First-principles data

CsMn3P5O19 (space group Cm) | DFT (r2SCAN) | net magnetization 0.32 μB/atom
Co2Ni2Cu (space group No. 166) | DFT (r2SCAN) | net magnetization 1.01 μB/atom
BiMnSnO5 (space group No. 12) | PBE+U | net magnetization 0.25 μB/atom
L12 TiCo3 (space group Pm-3m) | DFT (PBE) | net magnetization 0.67 μB/atom
VFe (space group Cmmm), on the lattice of MoFe | DFT (PBEsol) | net magnetization 0.00 μB/atom; vs measured: unstrained VFe (Pm-3m): net moment = 0.41 μB/atom (roughly)
Mn3FeP4O16 (space group Pm) | DFT (r2SCAN) | net magnetization 0.04 μB/atom
iron selenide (FeSe) (space group No. 194) | DFT (PBE) | net magnetization 1.15 μB/atom
iron(II) fluoride (FeF2) (space group No. 136) | LDA (VWN) | net magnetization 1.33 μB/atom; vs measured: FeF2 (amorphous): saturation moment per atom = 1.3 μB (film, approximate; saturated at high field, below 21 K, magnetization)
Mo3ReS8 (space group No. 187), (0001)-plane biaxial strain: -1.5% | PBE+D3(BJ) | net magnetization 0.00 μB/atom
dicobalt arsenide (Co2As) (space group No. 129) | DFT (LDA) | net magnetization 0.22 μB/atom
Fe (space group Fm-3m), +3% biaxial strain in the (110) plane | DFT (r2SCAN) | net magnetization 2.61 μB/atom; vs measured: unstrained Fe (Im-3m): saturation moment per atom = 2.22 μB (from saturation magnetisation)
EuCu5In (space group No. 166) | PBE+U | net magnetization 1.01 μB/atom
Nd2NiO4 (space group No. 139) | LAK | net magnetization 0.86 μB/atom
YCo5 (space group No. 191) | DFT (PBE) | net magnetization 1.17 μB/atom; vs measured: saturation moment per atom = 1.38 μB
stannite copper manganese tin sulfide (space group No. 121) | MS2 | net magnetization 0.62 μB/atom; vs measured: saturation moment per atom = 0.5875 μB (in a saturating field, 1.4 K, vibrating-sample magnetometry)
NiHfF6 (space group No. 225) | DFT (LDA) | net magnetization 0.25 μB/atom